Computed values

Calculations on the manganese iron mercury germanide Mn2Fe4HgGe (R-3m) with DFT-PBE (remark: not the ground state) yield a mean atomic volume of 12.9 Å³ per atom.
Calculations on the aluminum gallium oxide AlGaO3 (R3c) (+1.2% biaxial strain in the (0001) plane) with SevenNet-l3i5 (machine-learned potential) yield a mean atomic volume of 9.5 Å³ per atom.
Calculations on anti-CdI2-type Ta2C (-1.5% biaxial strain in the (0001) plane) with revPBE yield a mean atomic volume of 13.8 Å³ per atom. Experiment gives unstrained Ta2C (P-3m1) a volume of 13.77 Å³/atom (293 K, diffraction).
Calculations on the sodium lithium scandium sulfide Na2LiSc3S6 (P2/m) (at 5 GPa) with DFT-PBE yield a mean atomic volume of 17.5 Å³ per atom.
Calculations on Al2SeS (P-6m2) with PBEsol+D3(BJ) yield a mean atomic volume of 21.9 Å³ per atom.
With PBE+U, we obtain for the cesium nickel chromium fluoride CsNiCrF6 (Imma) a mean atomic volume of 15.9 Å³ per atom.
Calculations on the gallium aluminum phosphide GaAl2P3 (Cmc21) (Cmc21 order with 44% unlike pairs) with DFT-PBE yield a mean atomic volume of 20.9 Å³ per atom.
Calculations on Ni6BGa2 (P-62m) with DFT (r2SCAN) yield a mean atomic volume of 10.6 Å³ per atom.
With MACE-MPA-0 (machine-learned potential), we obtain for the hafnium bismuth sulfide Hf3Bi2S3 (P-62m) a mean atomic volume of 23.8 Å³ per atom.
Calculations on the gold oxide AuO2 (P42/mnm) with rVV10 (remark: doubtful) yield a mean atomic volume of 12.4 Å³ per atom.
With PET-MAD-S 1.6 (machine-learned potential), we obtain for Mg7Li intermetallic (P-6m2) (-0.5% biaxial strain in the (0001) plane) a mean atomic volume of 22.0 Å³ per atom.
With PET-OMat-S (machine-learned potential), we obtain for WMo intermetallic (Cmmm) (-2% biaxial strain in the (100) plane) a mean atomic volume of 15.6 Å³ per atom.
Calculations on rock-salt HfN with BLYP yield a mean atomic volume of 12.1 Å³ per atom. Measurements on it find a volume of 11.53 Å³/atom (diffraction).
With DFT (LDA), we obtain for Hg2SSe (P-4m2) a mean atomic volume of 26.3 Å³ per atom.
With DFT-PBEsol, we obtain for delafossite CuScO2 (R-3m) a mean atomic volume of 12.6 Å³ per atom. In experiments on CuScO2 (R-3m), the volume is 12.75 Å³/atom (diffraction).
With DFT-PBEsol, we obtain for MnCoSSe (R3m) a mean atomic volume of 14.5 Å³ per atom.